Computed values

crystal	space group	system	measured	theory	remark	result
ordered In1.5Ga0.5O3	R3, No. 146	-	-	PBEsol	doubtful	harmonic mean of the directional hole effective masses 1.678 m₀
O6 Sn1 Sr2 Ti1	I4/m, No. 87	pressure: 6 GPa	-	PBE	-	unit cell dimension a 5.580 Å; cell length c 8.039 Å; calculated density 5.809 g/cc; average nearest-neighbor distance ⟨d_NN⟩ 2.091 Å; min. Ti–1NN distance 1.954 Å; distance from Ti to its farthest first-shell neighbor 1.961 Å
Cs2NaInI6	P4/mmm	-	-	PET-MAD-S 1.6 (machine-learned potential)	-	atomic volume 45 Å^3/atom
TaPd5	F-43m	-	-	MACE-MPA-0 (machine-learned potential)	-	lowest Γ-point phonon frequency excluding acoustic modes (imaginary reported as negative) -73.71 cm⁻¹
As1 Ce2 Ga1 Sb4	I4mm, No. 107	-3.6% (001) biaxial strain	-	PET-OMat-S (machine-learned potential)	-	E_strain 24.49 meV atom⁻¹; average of the two in-plane principal stresses (tension taken as positive) -4.345 GPa
Ag2GaBSi2	P-6m2	-	-	PBEsol	-	atomic volume 16 Å^3/atom
cupric oxide (CuO)	P4_2/mmc, No. 131	-	CuO (C2/c): volume = 9.85 Å³/atom (diffraction)	r2SCAN	-	atomic volume 11 Å^3/atom
Ge1 Mn1 S2	Pmmm, No. 47	-	-	WC	-	largest local spin magnetic moment μ_spin 3.990 μ_B
rocksalt barium telluride	-	-1.2% [001] uniaxial strain	-	GW (G₀W₀@PBE)	-	calculated band gap 2.6 eV
Bi2SbS3	P3m1	-	-	PBE+rVV10L	-	atomic volume 27 Å^3/atom
Cu1 Li1 O2	C2/m, No. 12	pressure: 10 GPa	-	PET-OMAD-S+D3(BJ) (machine-learned potential)	without LO-TO splitting	highest Γ-point phonon frequency 665 cm⁻¹
fluorite-type cobalt disilicide	-	-1.5% (111) biaxial strain	-	LDA	without LO-TO splitting	highest Γ-point phonon frequency 366 cm⁻¹